Computed values

Within r²SCAN+rVV10, Zr<sub>6</sub>Pd<sub>7</sub>Al<sub>16</sub> (Fm-3m) is found to have a ΔE<sub>f</sub> of -0.80 eV atom⁻¹. The (10-14) surface plane of CaMgO<sub>2</sub> (R-3m) was studied in r²SCAN+rVV10, where its valence band maximum below the vacuum level equals 4.62 eV. Within DFT (r2SCAN), Sc<sub>5</sub>As<sub>2</sub>Se (Pnma) is found to have an average volume per atom of 19.6 Å³/atom. Cu<sub>2</sub>In<sub>2</sub>SeS<sub>3</sub> (C2) was studied in DFT (r2SCAN), where its density equals 5.03 g/cm3, its decomposition energy ΔE<sub>d</sub> (compound minus competing phases) equals 3 meV per atom and its E<sub>coh</sub> per atom equals 3.61 eV atom⁻¹. Within DFT (r2SCAN), CaNiAl<sub>4</sub> (Cmcm) is found to have a K<sub>0</sub> of 81 GPa. Within r²SCAN+rVV10, the (011) surface plane of HfMoO<sub>4</sub> (P2<sub>1</sub>/c) is found to have a work function of 4.87 eV. Within r²SCAN+rVV10, YSb<sub>3</sub>S<sub>6</sub> (P2<sub>1</sub>/m) is found to have a density of 4.55 g/cm3, a decomposition energy ΔE<sub>d</sub> (compound minus competing phases) of 46 meV per atom and an E<sub>coh</sub> per atom of 3.90 eV atom⁻¹. Within DFT (PBEsol), the (111) surface plane of ScPd (Pm-3m) is found to have a work function of 3.47 eV. CuAlSeS (Cc) was studied in the study of doping limits (r²SCAN, against HSE06's band edges), where its lowest Fermi level attainable by p-type doping, referenced to the VBM equals -0.20 eV, its n-type dopability limit below the conduction-band minimum (CBM) equals 1.30 eV and its min(n-type doping limit below CBM, p-type doping limit above VBM) equals -0.20 eV. Within DFT (r2SCAN), the (104) surface plane of Tb<sub>4</sub>PdZn<sub>3</sub> (P4/mmm) is found to have a r2SCAN molecular adsorption energy of H<sub>2</sub>S of -0.80 eV. Within r²SCAN+rVV10, the (103) surface of CaAl4 (I4/mmm) is found to have a work function of 4.24 eV. An isolated Ca solute atom in Ta<sub>2</sub>SiC (P6<sub>3</sub>/mmc) was studied in DFT (r2SCAN), where its enthalpy of dissolution per Ca atom equals 1.03 eV, its E<sub>sol</sub>(Ca) at the solubility limit equals 2.03 eV and its Ca impurity relaxation volume Ω<sub>rel</sub> equals 7.5 Å3. Within DFT (r2SCAN), the (110) surface plane of Ca<sub>2</sub>Al<sub>2</sub>Sn<sub>2</sub>O<sub>9</sub> (Pbcn) is found to have a surface energy σ of 1.51 J/m². A neutral vacancy on the O sublattice in SrPbTi<sub>2</sub>O<sub>6</sub> (Amm2) (oxygen-rich environment) was studied in DFT (r2SCAN), where its defect formation energy equals 5.16 eV. Within DFT (r2SCAN), NaAg<sub>7</sub>Cr<sub>8</sub>Zr<sub>8</sub>S<sub>32</sub> (Fmm2) is found to have a density of 4.22 g/cm3, a decomposition energy ΔE<sub>d</sub> (compound minus competing phases) of 15 meV per atom and an E<sub>coh</sub> per atom of 4.59 eV atom⁻¹. Within r²SCAN+rVV10, NaCu<sub>2</sub>NbS<sub>4</sub> (Ama2) is found to have an average volume per atom of 22.5 Å³/atom. Experiment gives it a volume of 23.40 Å³/atom (150 K, diffraction).